DFT results

1. MnAu2 (I4/mmm), at 10 GPa: r²SCAN density of states N(E) averaged over approximately EF ± 0.2 eV 0.262 states/eV per atom, mean Fermi velocity ⟨vF⟩ 9.692 10⁵ m/s, spin polarization near the Fermi level 2.81 %, max. atomic spin moment ms 3.938 Bohr magnetons [observed: MnAu2 (tetragonal, I4/mmm) at ambient pressure: ordered moment 3.04 μB (for Mn, 290 K)]
2. ZrSnTe4, sheet: LDA density of states N(E) averaged over approximately EF ± 0.2 eV 0.340 states/eV per atom
3. lead magnesium niobate (P-3m1): r²SCAN (remark: without LO-TO splitting) highest Γ-point phonon frequency 827 cm-1
4. La3ScO6 (Cm): BLYP+D3(BJ)-ATM heat of formation -3.68 eV atom⁻¹
5. hexagonal lithium phosphide (P63/mmc), +1% isotropic strain within the (11-20) plane: PBEsol strain energy per atom 0.890 meV/atom, mean in-plane stress (negative in compression) 0.986 GPa
6. RuCoCu4Al6 (P2/m): PW91 density of states N(E) averaged over approximately EF ± 0.4 eV 0.442 states/eV per atom
7. TlGaSSe, freestanding sheet: HSE06@PBE computed electronic band gap 2.19 eV
8. CaH2GeO4 (I-42d): r²SCAN computed electronic band gap 4.98 eV
9. tungsten ditelluride (R3m): r²SCAN+rVV10 average volume per atom 25.9 Å^3/atom
10. Cs2LuAgI6 (Fm-3m): PBEsol electron effective mass 0.21 m_e
11. Ti3V3Al2C4 (P-3m1): SevenNet-l3i5 (machine-learned potential) heat of formation -0.67 eV atom⁻¹
12. CoPt2RuSi4 (Pm), 6 GPa: r²SCAN density of states N(E) averaged over approximately EF ± 0.2 eV 0.184 states/eV per atom, spin polarization near the Fermi level 23.95 %, max. atomic spin moment ms 0.235 Bohr magnetons
13. NbPCl (P-6m2): vdW-DF-C09 (remark: doubtful: it includes the strain energy of another functional's geometry) heat of formation -0.71 eV atom⁻¹
14. CuCo2Ni (R-3m): PBEsol density of states N(E) averaged over approximately EF ± 0.2 eV 1.025 states/eV per atom, mean Fermi velocity ⟨vF⟩ 3.135 10⁵ m/s, spin polarization near the Fermi level -68.15 %, max. atomic spin moment ms 1.693 Bohr magnetons
15. ordered Ge0.25Si0.75 (R3m), -2.4% strain applied along the [0001] axis: PBEsol mean transverse normal strain 0.446 %
16. KF (Fm-3m), +1.5% uniaxial strain along [111]: CHGNet 0.3.0 (machine-learned potential) strain energy per atom 0.347 meV/atom, axial stress under uniaxial loading (tensile positive) 0.385 GPa
17. hcp magnesium (P63/mmc), 3 GPa: revTPSS average volume per atom 21.1 Å^3/atom [observed: Mg (P63/mmc) at ambient pressure: volume 23.79 Å³/atom (diffraction)]
18. Pt3NiGe2Si2 (Pm), +3% isotropic strain within the (100) plane: r²SCAN density of states N(E) averaged over approximately EF ± 0.2 eV 0.364 states/eV per atom, strain energy per atom 15.18 meV/atom, mean in-plane stress (negative in compression) 4.852 GPa
19. ordered SnS0.75Se1.25 (Cm), -1.5% isotropic strain within the (010) plane: LDA strain energy per atom 3.079 meV/atom, mean in-plane stress (negative in compression) -1.412 GPa
20. bismuth telluroiodide, freestanding sheet: HSE06@PBE (remark: doubtful) ionization potential 6.00 eV
21. LiAg2O6 (P321): SevenNet-0 (machine-learned potential) (remark: doubtful: it relaxed to a cell whose proportions differ from the given one's by over 8%; without LO-TO splitting) highest Γ-point phonon frequency 497 cm-1
22. β-indium monoselenide: PBE+D3 (remark: doubtful: the gap is so narrow that the bands may be inverted) electron effective mass 0.06 m_e [observed: InSe (phase not stated): electron mass 0.143 m_e]
23. Ti3GeO8 (Cmmm): PBEsol computed electronic band gap 1.50 eV
24. W3MoS6Se2 (Imm2): GFN1-xTB (tight binding) electron effective mass 0.79 m_e
25. zirconium nitride bromide, freestanding sheet, ε_biax = -1% in plane: RPBE CBM depth below vacuum 4.59 eV
26. Cu2CdZnO4 (Pm): SevenNet-l3i5 (machine-learned potential) (remark: without LO-TO splitting) highest Γ-point phonon frequency 524 cm-1
27. CdZn2S3 (P3m1): GW (G0W0 from PBE) computed smallest valence-to-conduction band gap at the same k-point 2.517 eV
28. Nb2WCN2 (I4mm): PBEsol average volume per atom 10.5 Å^3/atom
29. zinc blende ZnS (F-43m): GW (G0W0 from LDA) computed electronic band gap 3.19 eV [observed: band gap 3.7 eV (zinc blende)]
30. ReSSe (P63mc), 3 GPa: r²SCAN (remark: doubtful: the k-mesh, or the interpolation on it, may be too coarse) density of states N(E) averaged over approximately EF ± 0.2 eV 0.673 states/eV per atom
31. ScCuS2 (P3m1), -2.4% [0001] uniaxial strain, lateral dimensions fixed: PBEsol computed electronic band gap 0.80 eV [observed: unstrained ScCuS2 (P3m1): band gap 2.05 eV (powder, diffuse reflection spectroscopy)]
32. chalcopyrite silver aluminium selenide: HSE06 computed electronic band gap 2.25 eV [observed: band gap 2.55 eV]